PBEsol predicts that AgAlTe2 (silver aluminum ditelluride) in No. 33 has an average volume per atom of 29.9 Å³/atom. Measurements on AgAlTe2 (I-42d) find a volume of 29.31 Å³/atom (diffraction).
DD-RSH-CAM predicts that BiOF (bismuthyl fluoride) in No. 166 has a computed VBM–CBM gap of 5.08 eV. When BiOF (P4/nmm) is measured, the band gap is 3.4 eV.
LDA gives scandium zinc sulfide (Sc3ZnS) in No. 63 an electronic density of states near the Fermi level (within about 0.2 eV) of 0.620 states/eV per atom.
r2SCAN+D4 gives ZnAl2Se4 (zinc aluminum selenide) in No. 166 (+2% equibiaxial strain in (0001)) an orientationally averaged effective hole mass (harmonic average) of 0.750 m₀.
BEEF-vdW gives IrPtCuAl3 intermetallic in No. 25 an average volume per atom of 16.9 Å³/atom.
mBEEF gives In6AlSb3As4 in No. 160 an average volume per atom of 24.3 Å³/atom.
GAM gives Tl5AgO2Te in P4/mmm a formation energy from the elements of -0.26 eV/atom.
PET-OMat-S (machine-learned potential) gives Hf4AuIn3 intermetallic in No. 139 an average volume per atom of 21.0 Å³/atom.
HSE06+D3 gives C4H10N2O4 in No. 19 a conduction-band effective mass of 2.96 m₀.
r2SCAN gives Co2NiCu2 in R-3m (remark: doubtful: it includes the strain energy of another functional's geometry) a formation energy from the elements of 0.06 eV/atom.
rSCAN gives iron gallium germanide (Fe6GaGe) in No. 123 (+3% (001) biaxial strain, out-of-plane dimension fixed) an electronic density of states near the Fermi level (within about 0.2 eV) of 0.479 states/eV per atom, a spin polarization near the Fermi level of -3.09 %, a maximum local spin moment of 2.713 μB, an E(ε) − E(0) of 19.96 meV per atom and an average in-plane stress (tensile positive) of 8.782 GPa.
MS2 gives hafnium tantalum niobium nitride (HfTaNbN3) in No. 156 an average volume per atom of 10.9 Å³/atom.
r2SCAN+rVV10 predicts that P3Se4 in No. 166 has an average volume per atom of 20.4 Å³/atom.
rev-vdW-DF2 gives Ta2Mo2S7Te in P3m1 (+1% uniaxial strain along [1-100]) an electronic density of states near the Fermi level (within about 0.4 eV) of 0.370 states/eV per atom, an E(ε) − E(0) of 1.022 meV per atom and an axial stress under uniaxial loading (tensile positive) of 1.728 GPa.
WC gives Cs4Au2PBi in No. 38 (remark: doubtful: it includes the strain energy of another functional's geometry) a formation energy from the elements of -0.44 eV/atom.
AM05 gives Mg3S2Te in No. 186 a formation energy from the elements of -1.13 eV/atom.
PBEsol predicts that cesium tin hydride (CsSnH) in No. 11 has a theoretical density of 4.329 g/cm^3, an average nearest-neighbor distance ⟨dNN⟩ of 2.181 angstrom, an a of 5.683 angstrom, a cell parameter along the b axis of 4.700 angstrom, a lattice constant c of 7.765 angstrom and a ∠(a, c) of the conventional cell of 110.9 deg.
r2SCAN+rVV10 gives cesium nickel rhodium chloride (CsNiRhCl6) in No. 162 a maximum local spin moment of 1.453 μB.
r2SCAN gives calcium nickel silicide (CaNi3Si2) in No. 191 a K0 of 139 GPa.
RPA@r2SCAN predicts that Li2ZnSiO4 (lithium zinc orthosilicate) in No. 12 has a formation energy from the elements of -2.37 eV/atom.
PBEsol predicts that ordered Mg0.5Cd0.5S0.75Se0.25 in No. 25 has an extinction coefficient k at 193 nm of 1.562.
LDA+U gives wolframite-type nickel tungsten oxide (+2% equibiaxial strain in (010)) a computed VBM–CBM gap of 2.41 eV. Experimentally, unstrained NiWO4 (wolframite, P2/c) has a band gap of 2.97 eV.
HSE06 gives Au2InSn in Pmmn (started as Pmmn) a computed VBM–CBM gap of 0.00 eV.
r2SCAN+D3(BJ) predicts that H2TeNF5 in No. 4 has a formation energy from the elements of -1.54 eV/atom.
PET-OMat-S (machine-learned potential) predicts that PtPd3Co4 intermetallic in No. 139 has a stiffness matrix element C44 of 106.8 GPa, an isotropic Poisson ratio (VRH) of 0.273, a longitudinal wave velocity of the polycrystalline aggregate of 4.757 km s⁻¹, a S-wave velocity of the polycrystalline material of 2.660 km s⁻¹ and a θD from the mean sound velocity of 371.7 K.
PBEsol+DMFT gives MoPt3 in Pm-3m (-1.5% biaxial strain in the (001) plane) a long-time d-shell moment in the paramagnet (maximum over sites) of 0.727 μB, a maximum short-time (τ = 0) d-shell moment of 1.945 μB and a quasi-particle mass in units of the bare band mass of 1.351.
r2SCAN+rVV10 predicts that SnAt2 in No. 166 (in the unit cell of PbAt2) has an average nearest-neighbor distance ⟨dNN⟩ of 3.281 angstrom and a mean bond length between the Sn site and its 6 nearest neighbours of 3.281 angstrom.
PBEsol gives U2Cu2In in P4/mbm (remark: not the ground state) a theoretical density of 12.34 g/cm^3, an average nearest-neighbor distance ⟨dNN⟩ of 2.695 angstrom, an a of 8.254 angstrom, a lattice constant c of 2.837 angstrom and a mean bond length between the Cu site and its 9 nearest neighbours of 2.808 angstrom.
r2SCAN gives LaCoSiP in P4/nmm a K0 of 97 GPa.
PBEsol gives HfFe2Pd9 intermetallic in No. 123 (+1% equibiaxial strain in (110)) an electronic density of states near the Fermi level (within about 0.4 eV) of 0.846 states/eV per atom, a spin polarization near the Fermi level of -35.37 %, a maximum local spin moment of 3.400 μB, an E(ε) − E(0) of 3.038 meV per atom and an average in-plane stress (tensile positive) of 3.349 GPa.
vdW-DF3-opt2 predicts that sodium silver bismuth sulfide (Na2AgBiS4) in No. 82 (remark: doubtful: it includes the strain energy of another functional's geometry) has a formation energy from the elements of -0.49 eV/atom.
WC predicts that tin copper sulfide (Sn2Cu5S7) in No. 5 (+2.4% (100) biaxial strain, out-of-plane dimension fixed) has an electronic density of states near the Fermi level (within about 0.4 eV) of 0.388 states/eV per atom, an E(ε) − E(0) of 11.48 meV per atom and an average in-plane stress (tensile positive) of 3.714 GPa.